Computed values

In experiments on Na2HfCl6 (phase not stated), the formation enthalpy is -1857 kJ/mol, or -2.139 eV/atom (298 K). With HSE06+D3, we obtain for Na2HfCl6 in R-3 a formation energy of -2.10 eV/atom.
Calculations on rubidium copper arsenide (Rb<sub>2</sub>CuAs) in Cmcm with r2SCAN+rVV10 yield a formation energy of -0.41 eV/atom.
Calculations on Ba3Pt7Ag8 in P-62m with DFT-r2SCAN yield a formation energy of -0.42 eV/atom.
Calculations on KSc12Mg12B42 in P6/mmm with r2SCAN+rVV10 yield a formation energy of -0.54 eV/atom.
With DFT-r2SCAN, we obtain for ordered ScAs<sub>0.5</sub>P<sub>0.5</sub> in I4<sub>1</sub>/amd a formation energy of -1.64 eV/atom.
When YAlO3 (perovskite, Pnma) is measured, the formation enthalpy is -1813.4 kJ/mol (298 K). Calculations on YAlO3 in Imma with DFT-r2SCAN yield a formation energy of -3.61 eV/atom.
Calculations on PbTeSe3 in R3c with r2SCAN+rVV10 yield a formation energy of -0.20 eV/atom.
Calculations on Sc2Ti2N3 in C2/m with DFT-r2SCAN yield a formation energy of -1.78 eV/atom.
Measurements on WO3 (P21/c) find a formation enthalpy of -842.9 kJ/mol. With DFT-HSE06, we obtain for WO3 in Pbcm a formation energy of -2.12 eV/atom.
Calculations on scandium hafnium oxide (Sc<sub>2</sub>Hf<sub>3</sub>O<sub>3</sub>) in P6<sub>3</sub>/mmc with DFT-r2SCAN yield a formation energy of -2.22 eV/atom.
With DFT-HSE06, we obtain for cesium indium oxide (CsInO<sub>2</sub>) in I-42d a formation energy of -1.49 eV/atom.
Calculations on zinc metagermanate in C2/m with DFT-PBEsol yield a formation energy of -1.59 eV/atom.